Computed values

hybrid DFT (HSE06) run on wurtzite InP finished: theoretical minimum direct band gap = 1.533 eV [lab value: InP (P63mc): band gap 1.42 eV (nanostructure, 300 K, photoluminescence)]
DFT (PBE) run on trigonal LaAgOS (P3m1), +0.8% equibiaxial strain in (0001) finished: theoretical minimum direct band gap = 0.229 eV